formula  space group  system  functional  computed smallest direct gap [eV]  expt.
2H-cuprous aluminate  P6$_3$/mmc  -  GGA-PBEsol  2.458  -
monoclinic AuScBr$_4$  C2/m  -  HSEsol  1.852  -
trigonal Sr$_2$H$_3$I  P$\bar{3}$m1  +2% strain along the [1$\bar{1}$00] axis, no transverse cell relaxation  LDA  2.300  -
trigonal ordered Mg$_{0.5}$Zn$_{0.5}$O  P3m1  under an applied pressure of 6 GPa  vdW-DF-cx  1.952  Mg0.5Zn0.5O (alloy, P63mc): band gap 4.5 eV (film)